First-principles data

* ZnTe (P6422), Be substituting for Zn, 1 in 12: PBEsol substitution energy 0.4 eV
* (010) ordered Sr<sub>0.2</sub>Ca<sub>0.8</sub>O surface (#12), 6.8 Å film: HLE16 E<sub>vac</sub> − E<sub>VBM</sub> 4.4 eV
* (010) Ta<sub>3</sub>V<sub>2</sub>Mo<sub>3</sub> surface (#71), 9.0 Å film: r2SCAN+SOC (remark: doubtful: it includes the strain energy of another functional's geometry) surface formation energy 2.8 J/m2
* (010) BaCuCrTe<sub>3</sub> surface (#11), 6.3 Å film: HISS (remark: doubtful: the k-points may have missed a band edge, or a crossing of bands) E<sub>vac</sub> − E<sub>CBM</sub> 3.9 eV
* Ti<sub>2</sub>C (#189): r2SCAN formation energy per atom -0.5 eV/atom
* Ti2GeO6 (P42/mnm), (001) surface, 4.4 Å film: r2SCAN E<sub>vac</sub> − E<sub>CBM</sub> 3.6 eV
* Na2MgAlF7 (Imma): r2SCAN computed largest spacing between adjacent energy levels near the Fermi level 7.823 eV, computed energy of the lowest unoccupied state relative to the highest occupied state 7.823 eV
* Ti<sub>4</sub>Nb<sub>3</sub> (#11), neutral Nb vacancy (site 2 of 3), 28-atom cell: PBEsol DOS near E<sub>F</sub> (about ±0.4 eV) 1.495 states/eV per atom
* LiInSe2 (I41/amd): evGW0@r2SCAN computed largest spacing between adjacent energy levels near the Fermi level 1.173 eV, computed energy of the lowest unoccupied state relative to the highest occupied state 1.173 eV; vs measured: LiInSe2 (Pna21): band gap 2.85 eV
* Mg<sub>2</sub>HgSe<sub>3</sub> (#9), Cd atom occupying a Hg lattice site, 1 in 6: HSE06 computed largest spacing between adjacent energy levels near the Fermi level 2.242 eV, computed energy of the lowest unoccupied state relative to the highest occupied state 2.242 eV
* L12 NbRu<sub>3</sub>, W atom occupying a Nb lattice site, 1 in 8: LDA (remark: doubtful: it includes the strain energy of another functional's geometry) substitution energy 0.2 eV
* EuLaI<sub>4</sub> (#15), Sr atom occupying a Eu lattice site, 1 in 4: PBEsol (remark: doubtful) DOS near E<sub>F</sub> (about ±0.4 eV) 0.656 states/eV per atom
* ordered Hf<sub>1.5</sub>Zr<sub>0.5</sub>Rh (#99), Ta atom occupying a Hf lattice site (next to 5 Hf, 4 Rh and 4 Zr), 1 in 12: GAM DOS near E<sub>F</sub> (about ±0.4 eV) 0.789 states/eV per atom
* Ti4C2O (C2/m), (001) surface, 4.6 Å film: PBEsol surface formation energy 2.3 J/m2
* Sc2Pt4AlGe (Amm2), Ir substituting for Pt (next to 1 Al, 2 Ge, 4 Pt and 4 Sc), 1 in 12: r2SCAN lattice constant a 7.174 Å, unit cell dimension b 3.517 Å, cell parameter along the c axis 10.44 Å, average distance from the dopant site to its 11 nearest neighbors 2.838 Å, relative variation of the volume per atom -0.272 %
* ordered In<sub>0.75</sub>Ga<sub>0.25</sub>P<sub>0.375</sub>As<sub>0.625</sub> (#1), neutral P vacancy (next to 2 Ga and 2 In), 32-atom cell: BEEF-vdW computed energy of the lowest unoccupied state relative to the highest occupied state 0.000 eV
* (11-20) PdGaO<sub>2</sub> surface (#166), 5.9 Å film: PBEsol surface formation energy 1.3 J/m2
* Pd<sub>5</sub>Au<sub>4</sub>Ag<sub>2</sub> (#2), Cu atom occupying an Ag lattice site, 1 in 6: PBEsol substitution energy 0.1 eV
* YSeF (#194): PET-MAD-S 1.6+D3(BJ) (machine-learned potential) V/N 21 Å³/atom; vs measured: YSeF (Pnma): volume 21.28 Å³/atom (diffraction)
* In<sub>6</sub>NPAs<sub>4</sub> (#6), neutral In vacancy (site 1 of 6), 24-atom cell: r2SCAN average outward breathing displacement of the defect's nearest neighbours -0.190 Å, largest displacement of a host atom 1.174 Å
* Sc10Ge4N3 (I4/mmm), S substituting for N (site 1 of 2), 1 in 6: HSE06 substitution energy 2.7 eV
* wolframite-type MgMoO<sub>4</sub>: DSH computed largest spacing between adjacent energy levels near the Fermi level 5.021 eV, computed energy of the lowest unoccupied state relative to the highest occupied state 5.021 eV; vs measured: MgMoO4 (C2/m): band gap 4.97 eV (single crystal, optical absorption edge)
* Ru<sub>2</sub>Pt<sub>2</sub>NiAl<sub>5</sub> (#123): MACE-MPA-0 (machine-learned potential) (remark: without LO-TO splitting) highest optical phonon frequency at Γ 353 cm⁻¹
* MgZn7S5Se3 (Cm), Te substituting for S (site 3 of 5), 1 in 10: r2SCAN substitution energy 1.2 eV